Calculated properties

crystal & symmetry & system & experiment & theory & remark & result \\
\hline
SnNb2O6 & C2/c & - & - & Boltzmann equation in r2SCAN & - & wave-like tunneling fraction of the lattice thermal conductivity at 300 K from the Boltzmann transport equation with r2SCAN 23.71 %; r2SCAN Boltzmann-transport lattice thermal conductivity anisotropy (highest/lowest direction) at 300 K 1.71; lowest directional κ_L at 300 K (r2SCAN) 1.86 W/(m K); average frequency-normalised phonon linewidth at 300 K (Boltzmann transport, r2SCAN) 4.02 %; isotropic average of the lattice thermal conductivity tensor at 300 K (Boltzmann transport, r2SCAN meta-GGA) 2.46 W/(m K) \\
Sc5AsTe5 & C2/m & - & - & r2SCAN+rVV10 & - & cell volume per atom 26.1 Å3/atom \\
ordered Mg₀.₂₅Cd₀.₂₅Zn₀.₅Te & I4̄2m & - & - & HSEsol & without LO-TO splitting & highest-frequency Γ mode without LO–TO splitting 272 cm⁻¹ \\
Ga₂Al₂Sb₂O₉ & Pbam & - & - & Boltzmann equation in r2SCAN+U & - & proportion of κ_lat carried by intermode tunnelling at 300 K calculated with r2SCAN+U 4.27 %; lattice thermal conductivity anisotropy κ_max/κ_min at 300 K (r2SCAN+U, BTE) 1.45; r2SCAN+U BTE phonon thermal conductivity κ_ph in the direction of poorest heat conduction at 300 K 8.45 W/(m K); mean phonon Γ/ω (r2SCAN+U, 300 K) 1.3 %; directionally averaged κ_L at 300 K (BTE, r2SCAN+U) 9.97 W/(m K) \\
Rb₂CdO₂ & Pbcn & - & - & Boltzmann equation in r2SCAN & - & wave-like tunneling fraction of the lattice thermal conductivity at 300 K from the Boltzmann transport equation with r2SCAN 21.00 %; r2SCAN Boltzmann-transport lattice thermal conductivity anisotropy (highest/lowest direction) at 300 K 1.71; lowest principal lattice thermal conductivity at 300 K from the phonon Boltzmann equation with r2SCAN force constants 0.93 W/(m K); average frequency-normalised phonon linewidth at 300 K (Boltzmann transport, r2SCAN) 5.40 %; isotropic average of the lattice thermal conductivity tensor at 300 K (Boltzmann transport, r2SCAN meta-GGA) 1.21 W/(m K); r2SCAN orientationally averaged lattice thermal conductivity κ_lat for 20 nm grains at 300 K 0.84 W/(m K) \\
AgZn2InTe4 & I-42m & temperature: 600 & - & Boltzmann equation in r2SCAN & - & average frequency-normalised phonon linewidth at 600 K (Boltzmann transport, r2SCAN) 4.48 % \\
In₃Se₂S₂ & C2/m & - & - & r2SCAN+rVV10 & - & ΔE_f -0.68 eV/atom \\
Ta₅Mo & P4/mmm & (001) face & - & r2SCAN & - & surface formation energy 2.75 J/m^2 \\
Mg₃Al₂Se₆ & R3 & (101̄0) face & - & r2SCAN+rVV10 & - & surface formation energy 0.59 J/m^2 \\
NbRhGe & Pnma & - & - & r2SCAN, for the best-conducting or the mean polarisation & above a zero of ε1 at 0.14 eV that is too damped to count & lowest plasmon energy (best-conducting or mean polarization) 21.78 eV \\
ordered Zr₀.₂Ti₀.₈C & C2/m & - & - & r2SCAN, with independent particles & - & k (film, λ = 365 nm) 2.46; film n at 365 nm 2.90 \\
ZnSiAsP & I2₁2₁2₁ & - & - & HSE06 & - & computed minimum direct band gap 1.86 eV \\
HfGeTe4 & Cmc21 & - & optical gap = 0.6 eV (assuming an indirect gap, at room temperature, from a Tauc plot of absorption) & HSE06+D3 & - & computed band gap E_g 0.59 eV \\
Ca₄GeO₆ & R3̄c & - & - & r2SCAN & - & magnetization M 0.00 μ_B/atom \\
Ba2SrMoO6 & P21/c & - & - & r2SCANh, of the electrons alone, at long wavelengths & - & n_max − n_min 0.007; index of refraction (n) 2.041 \\
HfCrB₄ & Cmmm & - & - & r2SCAN & - & magnetization M 0.00 μ_B/atom \\
CuSnON & Pmc2₁ & - & - & Boltzmann equation in the hybrid HSE06 & - & off-diagonal share of the lattice thermal conductivity at 300 K in an HSE06 BTE calculation 1.97 %; max/min LTC anisotropy at 300 K (DFT-HSE06 + BTE) 1.41; κ_L along the lowest-κ direction at 300 K (HSE06, BTE) 7.43 W/(m K); average phonon linewidth as a percentage of frequency at 300 K from a BTE calculation at the HSE06 level 1.79 %; κ_l,avg (HSE06, T = 300 K) 9.5 W/(m K) \\
ordered PtSe₀.₂₅S₀.₇₅ & P4̄m2 & - & - & r2SCAN+rVV10 & - & κ_ph,a (300 K, r2SCAN BTE) 49.31 W/(m K); phonon thermal conductivity along b at 300 K from r²SCAN Boltzmann transport calculations 49.31 W/(m K); c-axis lattice thermal conductivity at 300 K from the Boltzmann transport equation with r2SCAN 35.59 W/(m K); phonon mean free path at 50% cumulative lattice thermal conductivity at 300 K (BTE, r2SCAN) 146.7 nm; isotope-pure κ_ph at T = 300 K, averaged over directions (BTE, r2SCAN) 45.77 W/(m K); four-phonon contribution to the total scattering rate of heat-carrying phonons at 300 K (BTE, r2SCAN) 7.4 % \\
GdTeBr & Pmmn & - & - & r2SCAN & - & magnetization M 0.00 μ_B/atom \\
G-La₂Si₂O₇ & - & - & density = 4.85 g/cm³ (monoclinic) & r2SCAN & - & density ρ 4.69 g/cm3; E_compound − E_competing phases 5 meV/atom; E_coh 6.86 eV/atom \\
Ti₃SiO & Cmcm & (010) face & - & r2SCAN & - & surface formation energy 2.03 J/m^2 \\
Ca₃MgO₄ & Cmmm & - & - & r2SCAN0 & - & cell volume per atom 12.6 Å3/atom \\
CrV₂Te₄ & Cm & - & - & r2SCAN & - & bulk elastic modulus 56 GPa \\
HfCo₃Al₂ & P3̄m1 & - & - & Meep, on r2SCAN & - & 365 nm extinction ratio as a wire-grid polarizer 30.0 dB; WGP transmittance at 365 nm 65 % \\
Ga₂SnTe & I4̄2d & - & - & r2SCAN+rVV10, harmonic & - & r2SCAN frequency of the softest cell-doubling mode (imaginary shown as negative) 37 cm⁻¹; r2SCAN frequency of the highest-lying Γ phonon before the LO-TO correction 245 cm⁻¹; lowest zone-center optical phonon frequency from r2SCAN (imaginary modes shown as negative) 48 cm⁻¹; ⟨ω_ph⟩ (r2SCAN) 134 cm⁻¹; vibrational zero-point energy at the r²SCAN level 24.9 meV/atom; r2SCAN ratio of the top to the bottom of the first phonon gap (1 if gapless) 1.1 \\
CaCoIO₆ & P312 & - & - & r2SCAN & - & magnetization M 0.00 μ_B/atom \\
Ag2Se & P212121 & - & - & r2SCAN+rVV10 & only rough, in a semimetal & second-highest principal plasma energy divided by the highest 0.82 \\
Zr₃Cu₂Tl₂ & I4/mmm & - & - & r2SCAN & - & largest local moment 0.40 Bohr magnetons; volume magnetization μ_0M 0.00 T; unsigned degree of spin polarisation at E_F 0.00 %; magnetic energy difference ΔE = E_other − E_FM (lowest-energy other order) -4 meV per magnetic atom \\
Dy₂ZnS₄ & Pnma & - & Dy2ZnS4 (orthorhombic): band gap = 3.1 eV & HSE06 & 4f levels left out & computed band gap E_g 3.29 eV \\
MnPd6Tl & I4mm & (112) surface & - & r2SCAN & - & surface formation energy 1.43 J/m^2 \\
Sr₁₂Al₁₄O₃₃ & P1 & - & - & HSE06 & - & ΔE_f -3.11 eV/atom \\
Hf₂(CN₂)N₂ & P3̄m1 & temperature: 300 & - & Boltzmann equation in PET-MAD, on a structure that the potential relaxed and DFT didn't & - & average κ_L at 300 K (MLIP, BTE) 4.51 W/(m K); κ_ph at 300 K along the most thermally conductive direction, from the BTE using a machine learning potential (MLP) 4.62 W/(m K); min. principal κ_L (300 K, BTE, MLIP) 4.28 W/(m K); κ_L,max/κ_L,min at 300 K (MLIP, BTE) 1.08; average isotopically pure lattice thermal conductivity at 300 K (BTE, machine-learning potential) 4.54 W/(m K); average phonon linewidth as a percentage of frequency at 300 K from a BTE calculation with a machine learning potential (MLP) 3.29 % \\